Simulation summary

Q: What does r2SCAN meta-GGA give for Ca2TiGeO6 (P4/mmm, tetragonal)?
A: The calculated band gap is 2.39 eV.

Q: What does GGA-PBE give for WMo3Te8 (Pmm2)?
A: The calculated band gap is 0.75 eV.

Q: What does GGA-PBEsol give for Ti2N2O (Cmc2_1, orthorhombic) (under biaxial strain of -1.5% in the (010) plane)?
A: The calculated band gap is 2.13 eV.

Q: What does TPSS give for CuAl2CGe (P3m1)?
A: The calculated band gap is 0.00 eV.

Q: What does HSE06 hybrid DFT give for Ca3SeTe2 (P-6m2)?
A: The calculated band gap is 2.45 eV.

Task: estimate the GGA-PBE result for InAlN2 (P-6m2).
Answer: calculated band gap 0.92 eV
As measured, Al0.5In0.5N (alloy, wurtzite, P63mc) has an optical gap of 2.56 eV (film, sputtered on sapphire, degenerate n-type 10^20-10^21 cm-3, Burstein-Moss shifted).

Q: What does DFT-LDA give for Ti2TaRh6Pt3 (Pmm2, orthorhombic) (at the lattice parameters of Ti2TaCo6Pt3)?
A: The calculated band gap is 0.00 eV.

Q: What does MS2 give for Mg2LaTaO6 (R-3, rhombohedral)?
A: The calculated band gap is 4.53 eV.

Task: estimate the GLLB-SC result for TiSn3S7Te (R3m, rhombohedral) (under biaxial strain of +1.5% in the (0001) plane).
Answer: calculated band gap 0.44 eV

Q: What does HSE06@PBE give for ordered Ge0.5Si2.5N4 (Pm, monoclinic) (under biaxial strain of +1% in the (010) plane)?
A: The calculated band gap is 5.51 eV.

Q: What does GW (G0W0 from PBEsol) give for rhombohedral perovskite KNbO3 (starting from the R3m structure)?
A: The calculated band gap is 3.94 eV.

Q: What does HSE06@PBE give for ordered ZnS0.5Se0.5 (P3m1, trigonal) (+2.4% equibiaxial strain in (0001), other strain components zero)?
A: The calculated band gap is 2.41 eV.

Task: estimate the GGA-PBE result for Hf2Zr3O10 (I4/mmm) (-1.5% biaxial strain in the (001) plane, other dimensions held).
Answer: calculated band gap 3.31 eV

Q: What does PBE+D3(BJ) give for NaP2SbSe6 (C2)?
A: The calculated band gap is 1.14 eV.

Task: estimate the HSE06@PBE result for paratellurite (TeO2).
Answer: calculated band gap 3.99 eV
Experiment gives it an optical gap of 3.75 eV (α).

Task: estimate the HSE06 hybrid DFT result for ScNbO4 (P-4m2, tetragonal) (external pressure of 6 GPa).
Answer: calculated band gap 3.29 eV
In the lab, ScNbO4 (monoclinic wolframite-type, P2/c) at ambient pressure shows a band gap of 4.8 eV (powder, UV-vis diffuse reflectance).

Q: What does GW (G0W0 from PBE) give for wurtzite GaAs?
A: The calculated band gap is 1.18 eV.
Experimentally, GaAs (phase not stated) has a band gap of 1.43 eV (near room temperature).

Q: What does HSE06 hybrid DFT give for orthorhombic SiS2 (external pressure of 4 GPa)?
A: The calculated band gap is 3.23 eV.

Q: What does GW (G0W0 from PBE) give for TlI-type AgCl?
A: The calculated band gap is 1.56 eV.
Experimentally, AgCl (Fm-3m) has a band gap of 3.0 eV.

Task: estimate the BLYP result for HfTiO4 (P-4m2) (on the lattice of HfSnO4).
Answer: calculated band gap 2.24 eV
When HfTiO4 (orthorhombic, Pbcn) is measured, the optical gap is 3.42 eV (film, annealed, indirect allowed transition, XPS Hf:Ti 0.38:0.62, optical absorption).

Q: What does GW (G0W0 from PBE) give for ordered Si0.875Ge0.125 (P-43m, cubic)?
A: The calculated band gap is 0.92 eV.

Task: estimate the GW (G0W0 from PBE) result for ordered AlSe0.25S0.75 (P3m1, trigonal).
Answer: calculated band gap 2.22 eV

Q: What does mBJ give for ordered Mg0.4Zn0.6O (Imm2, orthorhombic)?
A: The calculated band gap is 3.34 eV.
As measured, Mg0.4Zn0.6O (alloy, wurtzite, P63mc) has an optical gap of 4.35 eV (film, 298 K, approximate, excitonic absorption edge, barrier layers, optical transmittance).

Q: What does rVV10 give for ordered Ge0.25Si0.75O2 (C2, monoclinic)?
A: The calculated band gap is 4.41 eV.